Simulation summary

Calculations on VMoC in No. 119 with PET-MAD-S 1.6 (machine-learned potential) yield a bulk modulus of 209 GPa.
With mBJ, we obtain for YGaN2 in P3m1 (-2.25% biaxial strain in the (11-20) plane) a mean electron mass of 0.23 electron masses.
Measurements on SiO2 (P42/mnm) find an optical gap of 8.75 eV (single crystal, 290 K, optical absorption threshold). Calculations on stishovite (SiO2) with mBJ yield a theoretical band gap of 6.8 eV.
Calculations on PdAl in No. 198 with SevenNet-l3i5 (machine-learned potential) yield a volume of 15 Å³ per atom.
Measurements on KTcO4 (I41/a) find a volume of 16.99 Å³/atom (diffraction). With DFT (r2SCAN), we obtain for scheelite-type KTcO4 in I41/a a volume of 17 Å³ per atom.
In the lab, TiH2 (Fm-3m) shows a volume of 7.25 Å³/atom (diffraction). With PET-MAD-S 1.6 (machine-learned potential), we obtain for delta-TiH2 a volume of 7 Å³ per atom.
In the lab, Ga2AlN3 (alloy, P63mc) shows a band gap of 4.09 eV (film, photoluminescence peak). With PBE0@PBE, we obtain for Ga2AlN3 in No. 156 (+3% (0001) biaxial strain) a theoretical band gap of 3.8 eV.
With DFT-PBEsol, we obtain for BeCd3Te4 in No. 215 a transverse speed of sound in a polycrystal of 1.755 km/s and an elastic Debye temperature of 186.9 K.
As measured, unstrained AlAs (F-43m) has a band gap of 2.2 eV (298 K). With GW (G0W0 from PBE), we obtain for zinc-blende AlAs in F-43m (-2.4% biaxial strain in the (110) plane) a theoretical band gap of 1.7 eV.
In the lab, MgAgSb (I-4c2) shows a Young's modulus of 55 GPa (polycrystal, nanostructure, indentation). Calculations on MgAgSb in F-43m (at 3 GPa) with PET-OMAD-S (machine-learned potential) yield a shear modulus (Hill average) of 17.95 GPa, a Young's modulus (Hill average) of 49.94 GPa, an elastic constant C11 of 87.00 GPa, an elastic constant C12 of 70.91 GPa, an elastic constant C44 of 30.46 GPa and a Poisson's ratio (Hill average) of 0.391.
As measured, BeS (cubic, F-43m) at ambient pressure has a density of 2.36 g/cm³ (298 K). As measured, BeS (zincblende, F-43m) at ambient pressure has a = 4.85 Å (298 K). With DFT-PBEsol, we obtain for zinc-blende BeS in F-43m (at 6 GPa) a lattice constant a of 4.762 Å, a density of 2.527 g/cm³, a mean distance to the nearest neighbour of 2.062 Å, a shortest distance from Be to its first shell of neighbours of 2.062 Å, a longest distance from Be to its first shell of neighbours of 2.062 Å and a change in volume of -5.401 %.
Measurements on HfC (Fm-3m) find a shear modulus of 179 GPa (rock salt), a Young's modulus of 424 GPa (rock salt), a C11 of 500 GPa (B1 NaCl, 298 K), a C12 of 114 GPa (B1 NaCl, 298 K) and a C44 of 180 GPa. With DFT-PBEsol, we obtain for NaCl-type HfC a density of states within about 0.2 eV of the Fermi level of 0.143 states/eV per atom, a shear modulus (Hill average) of 193.4 GPa, a Young's modulus (Hill average) of 463.0 GPa, an elastic constant C11 of 552.4 GPa, an elastic constant C12 of 105.6 GPa and an elastic constant C44 of 175.7 GPa.
Calculations on Y2B in No. 166 (in the Y2C lattice) with DFT-PBE yield a density of states within about 0.2 eV of the Fermi level of 1.708 states/eV per atom and a mean Fermi velocity of 1.944 10⁵ m/s.
With LAK, we obtain for breithauptite (NiSb) in No. 194 a density of states within about 0.2 eV of the Fermi level of 0.462 states/eV per atom and a mean Fermi velocity of 6.511 10⁵ m/s.
With PBEsol on HSE06 bands+SOC, we obtain for tetragonal PbTiO3 in P4mm a hole mobility at 300 K (mean over directions) of 74.80 cm²/(V s), a hole mobility at 300 K (in the basal plane) of 94.20 cm²/(V s), a hole mobility at 300 K (along c) of 36.01 cm²/(V s), a hole mobility at 300 K (in the strained plane, on average) of 94.20 cm²/(V s) and a hole mobility at 300 K (normal to the strained plane) of 36.01 cm²/(V s).
With PBE0, we obtain for NaNCSe in R3m a theoretical smallest direct gap of 5.185 eV.